DFT results

Compound  Space group  Theory  Cell volume per atom [Å3/atom]  experiment
chalcopyrite cadmium germanium arsenide  -  DFT-PBE  26.3  -
Re2P  Pnma, orthorhombic  r2SCAN+D3  13.5  volume = 13.62 Å³/atom (diffraction)
V2AlC MAX phase  P63/mmc  revPBE  12.2  -
vacancy-ordered double perovskite cesium hexabromostannate  Fm-3m, cubic  BEEF-vdW  40.7  -
CsCl-type LuIr  -  DFT-PBEsol  18.2  volume = 18.50 Å³/atom (diffraction)
Pd  Fm-3m  LAK  16.3  volume = 14.75 Å³/atom (diffraction)
barringerite (diiron phosphide)  -  rVV10  11.3  volume = 11.42 Å³/atom (85 K, diffraction)
La3Se4  I-43d, cubic  vdW-DF-cx  25.9  volume = 26.56 Å³/atom (diffraction)
Re4Si7  Cm, monoclinic  PBE0  13.6  -
W5Si3-type Cr5Si3  -  LAK  12.9  volume = 12.18 Å³/atom (diffraction)
niobium pentafluoride  C2/m, monoclinic  r2SCAN+rVV10  13.3  volume = 14.72 Å³/atom (diffraction)
KBOC  R3m, rhombohedral  r2SCAN+D4  12.8  volume = 12.99 Å³/atom (296 K, diffraction)
hcp terbium  P63/mmc, hexagonal  HSE06+D3  31.2  volume = 32.13 Å³/atom (diffraction)
cubic Laves phase NbCr2  -  r2SCAN-L  13.9  volume = 14.13 Å³/atom (diffraction)
antimony trifluoride  Ama2, orthorhombic  vdW-DF3-opt2  15.9  volume = 16.76 Å³/atom (diffraction)
zinc-blende InSb  F-43m  RPBE  37.9  volume = 34.12 Å³/atom (diffraction)
D023 hafnium trialuminide  -  DFT-PBEsol  16.8  -
cubic lanthana  Ia-3, cubic  vdW-DF-cx  18.1  volume = 18.62 Å³/atom (diffraction)
AlB2-type zirconium diboride  P6/mmm, hexagonal  PET-MAD (a learned potential that was trained on r2SCAN), at its own relaxed structure and not DFT's  10.3  volume = 10.18 Å³/atom (diffraction)
Pb2Nb2O3(SeO3)4  C2/c, monoclinic  DFT-PBE  16.6  volume = 15.45 Å³/atom (293 K, diffraction)
Ce3Al  P63/mmc  r2SCAN0  30.5  volume = 29.27 Å³/atom (diffraction)
corundum-type Mg4Ta2O9  -  r2SCAN+D4  10.7  volume = 10.82 Å³/atom (diffraction)
chromium arsenide  Pnma, orthorhombic  PBE0  17.0  volume = 15.57 Å³/atom (diffraction)
HfB2O5  P21/c  DFT-r2SCAN  8.5  -